First-principles data

compound; space group; case; theory; remark; result; experiment
H1 Na3 Te1; No. 194; antimony-for-tellurium substitution, sublattice concentration 1/6; HSE06; -; "calculated widest gap near the Fermi level 2.256 eV; calculated gap between filled and empty levels 0.278 eV; net spin moment of the cell 1 μB; largest spin moment on one atom 0.438 μB"; -
GeO2; Ima2; neutral Cu interstitial, 36-atom cell; PBEsol; -; "calculated widest gap near the Fermi level 0.853 eV; calculated gap between filled and empty levels 0.000 eV"; undoped GeO2 (rutile, P42/mnm): band gap = 4.6 eV (single crystal, spectroscopic ellipsometry)
Cl3 V1; No. 162; -; B3LYP; doubtful; calculated widest gap near the Fermi level 2.714 eV; Cl3 V1 (R-3): band gap = 2.08 eV (film, 1 layer, 4.3 K, scanning tunnelling spectroscopy)
Sb2S3; P21/c; -; DD-r2SCANH; -; "calculated widest gap near the Fermi level 2.464 eV; calculated gap between filled and empty levels 2.464 eV"; Sb2S3 (orthorhombic): band gap = 1.7 eV (0 K, approximate)
CaSc4NiO8; R3m; neutral Ca vacancy, 56-atom cell; r2SCAN+rVV10; -; "calculated widest gap near the Fermi level 0.990 eV; calculated gap between filled and empty levels 0.000 eV"; -
wolframite-type MgWO4; P2/c; -; HSEsol; -; "calculated widest gap near the Fermi level 4.909 eV; calculated gap between filled and empty levels 4.909 eV"; band gap = 4.06 eV (wolframite, direct, optical absorption)
Ge1 S2 Se2 Sn1; No. 11; indium-for-tin substitution, sublattice concentration 1/4; DD-r2SCANH; doubtful; "calculated widest gap near the Fermi level 0.402 eV; net spin moment of the cell 1 μB"; -
Mo1 Se1 Te1; No. 186; antimony-for-tellurium substitution, 12.5% Sb substitution; PBEsol; doubtful; calculated widest gap near the Fermi level 0.488 eV; -